At the AM05 level, tetragonal zircon BVO shows a theoretical band gap of 2.6 eV. According to MS2, neodymium mononitride (Fm3̄m) has a volume of 17 Å³ per atom. In the lab, it shows a volume of 17.08 Å³/atom (diffraction). According to r2SCAN+D3, EuK₂GeSe₅ (P2₁/c) has a lattice constant a of 11.734 Å, a lattice constant b of 9.888 Å, a lattice constant c of 8.798 Å and a cell angle β of 90.46 degrees. At the revPBE level, rubidium tetrachloroaurate (C2/c) shows a lattice constant a of 13.235 Å, a lattice constant b of 6.365 Å, a lattice constant c of 11.140 Å and a cell angle β of 103.02 degrees. When it is measured, b = 5.902 Å (crystal structure determination, on the paper's own axes). According to PBE+U, monoclinic nickel(II) tungstate (remark: the highest of several in any direction) has a LO phonon at Γ of 867 cm⁻¹. According to DFT (LDA), C15 Rh₂Lu has a volume of 16 Å³ per atom. Experimentally, Rh2Lu (Fd-3m) has a volume of 16.99 Å³/atom (diffraction). At the r2SCAN+U with independent particles and HSE06's gap level, cubic spinel cadmium chromite (using the r2SCAN+U-optimized structure) shows an electronic permittivity of 4.36. As measured, it has an electronic permittivity of 4.6 (cubic spinel, single crystal, infrared reflectivity fit). According to r2SCAN0, 3R-cuprous chromite has a theoretical least direct gap of 4.62 eV. As measured, it has a smallest direct gap of 3.24 eV (powder, 295 K, diffuse reflectance). At the r2SCAN with independent particles and HSE06's gap, where absorption reaches 1 per μm level, strontium bismuth niobate (Cmc2₁) (r²SCAN-relaxed geometry) shows a theoretical optical gap of 4.29 eV. As measured, it has a band gap of 3.43 eV (powder, UV-visible absorption edge). According to PBE0, Tl2Hg3S4 (C2/c) (on the r2SCAN+rVV10 structure) has a theoretical band gap of 3.0 eV. When it is measured, the optical gap is 2.05 eV (at an unstated temperature). According to DFT (r2SCAN), Zn₂Ca (Imma) has an elastic constant C44 of 24.0 GPa. At the r2SCANh level, 3R-ZrCl2 (R3m) shows a lattice constant a of 3.397 Å and a lattice constant c of 20.237 Å. In experiments on ZrCl2 (R3m), a = 3.382, c = 19.378 Å (3-layer polytype, single crystal, single-crystal X-ray diffraction). According to DFT-PBEsol, GaTiCo₂ (Fm3̄m) has a formation energy of -0.6 eV per atom. In the lab, GaTiCo2 (Fm-3m) shows a formation enthalpy of -217 kJ/mol (give or take 0.027, at 298 K, by direct synthesis calorimetry). At the HSE06+D3 level, spinel ZFO shows a bulk modulus of 193 GPa. In experiments on ZnFe2O4 (Fd-3m), the bulk modulus is 174 GPa (powder, synchrotron X-ray diffraction in He or Ne). At the SCAN level, SeO2 (P42/mbc) shows a volume of 15 Å³ per atom. Experimentally, it has a volume of 14.75 Å³/atom (286 K, diffraction). At the hybrid DFT (HSE06) level, hexagonal tantalum disilicide shows a lattice constant a of 4.786 Å and a lattice constant c of 6.513 Å. In the lab, TaSi2 (P6422) shows a = 4.77, c = 6.55 Å (C40).